Simulation summary

## orthorhombic BaSi2 (space group Pnma)
B3LYP results
theoretical smallest valence-to-conduction band gap at the same k-point: 1.945 eV
experimental value: BaSi2 (Pnma): smallest direct gap = 1.39 eV (film, 500 nm, 295 K, direct absorption edge from photocurrent spectrum)

## tetragonal Ni2Co2Fe3Mn3 (space group P4mm)
SOGGA results
remark: doubtful: it includes the strain energy of another functional's geometry
E_form: 0.02 eV/atom